Calculated properties

Task: estimate the rMGGAC result for CsReF₆ [R3̄].
Answer: calculated band-gap energy 0.72 eV

Q: What does SCAN give for CV₂ [P3̄m1] ((112̄0) biaxial strain, ε∥ = +2%, ε⊥ = 0)?
A: The average vF is 2.283 10⁵ m/s.

Task: estimate the DFT (PBEsol) result for MgLi₂SiS₄ [Aem2].
Answer: atomic volume 20.2 Å³ per atom

Task: estimate the DFT (PBEsol) result for WMoGeSi3 [P4mm] (+2.25% biaxial strain in the (001) plane).
Answer: N(E) within ~0.2 eV of EF 0.101 states/eV per atom, elastic strain energy 20.18 meV/atom and mean in-plane normal stress in the tension-positive convention 10.12 GPa

Q: What does MACE-MPA-0 (machine-learned potential) give for Mg2SrUO6 [R-3]?
A: The c44 is 36.14 GPa, the Poisson's ratio νH in the Hill approximation is 0.312, the longitudinal wave velocity of the polycrystalline aggregate is 5.696 km/s, the vt (polycrystal) is 2.979 km/s and the θD from elastic constants is 408.7 K.

Q: What does hybrid DFT (HSE06) give for Sn₃SiO₈ [I4̄2m]?
A: The atomic volume is 10.5 Å³ per atom.

Task: estimate the DFT (r2SCAN) result for Mg₂GeS₄ [Fd3̄m].
Answer: E_form -1.07 eV/atom

Q: What does M08-HX give for ZnNbVO₆ [Cm] (uniaxial strain ε = -2% along [100])?
A: The calculated direct band gap is 7.433 eV.

Q: What does HSE06+D3(BJ) give for Hf₂VS₄Te₂ [Cm]?
A: The maximum local spin moment is 1.798 μB.

Q: What does DFT (r2SCAN) give for CaIrO3 [P6322] (+1% biaxial strain in the (0001) plane)?
A: The atomic volume is 13.7 Å³ per atom.
When unstrained CaIrO3 (Cmcm) is measured, the volume is 11.34 Å³/atom (diffraction).

Task: estimate the HSE06+D3 result for alpha-CF4 [C2/c] (at 6 GPa).
Answer: CBM effective mass 0.63 m0

Q: What does HSE06+D3 give for Se₂S [P2₁] (biaxially strained by -1.2% in the (001) plane)?
A: The maximum first-shell bond length around selenium is 2.348 angstrom and the εzz (z normal to the (001) plane) is 0.122 %.

Task: estimate the hybrid DFT (HSE06) result for InAlAs₂ [P3m1].
Answer: calculated direct band gap 1.185 eV

Task: estimate the DFT (PBEsol) result for TaRhCo2 [P4/mmm] (remark: without LO-TO splitting).
Answer: maximum zone-center phonon frequency (no LO-TO splitting) 258 cm^-1

Q: What does DFT (r2SCAN) give for UPd₂Si₂ [I4/mmm] (biaxially strained by +3.6% in the (001) plane) (remark: doubtful: the cells may be in different spin or electronic states, so their differences needn't come from the stated change)?
A: The atomic volume is 17.5 Å³ per atom.
Measurements on unstrained UPd2Si2 (I4/mmm) find a volume of 17.67 Å³/atom (diffraction).

Q: What does DFT (r2SCAN) give for Zr₈Ir₅RhCo₂ [Cm]?
A: The atomic volume is 17.8 Å³ per atom.

Task: estimate the hybrid DFT (HSE06) result for TaRh₃ [P6₃/mmc] (remark: doubtful: it includes the strain energy of another functional's geometry).
Answer: E_form -0.76 eV/atom

Task: estimate the WC result for MnAl [P4/mmm] (spin spiral, turn angle 120°).
Answer: magnetization M 0.00 μ_B/atom

Q: What does WC give for Mg₃HgZn₄Se₈ [P3m1]?
A: The calculated direct band gap is 0.675 eV.

Task: estimate the hybrid DFT (HSE06) result for Cs₂Sc₂Bi₂S [I4/mmm].
Answer: N(E) within ~0.2 eV of EF 0.209 states/eV per atom

Task: estimate the DFT (r2SCAN) result for Ni₂AgPb [P4/mmm].
Answer: calculated band-gap energy 0.00 eV

Q: What does DFT (PBEsol) give for MnTiVSe₄ [Cm] (magnetic configuration: parallel)?
A: The lattice parameter along the a axis is 13.14 angstrom, the unit cell dimension b is 3.427 angstrom, the lattice parameter c is 6.259 angstrom, the ρ_calc is 6.227 g/cc and the mean NN distance is 2.492 angstrom.

Task: estimate the PET-OMAD-S (machine-learned potential) result for Sc₂SbS [Pmmn].
Answer: wavenumber of the lowest-lying optical phonon at the Brillouin zone centre (negative if imaginary) 76.08 cm^-1

Task: estimate the hybrid DFT (HSE06) result for Ba₂SrTlO [P4/mmm].
Answer: N(E) within ~0.2 eV of EF 0.488 states/eV per atom, G_Hill 21.09 GPa, polycrystalline Young's modulus (Hill) 52.25 GPa, c11 53.85 GPa, c12 10.40 GPa and c13 29.79 GPa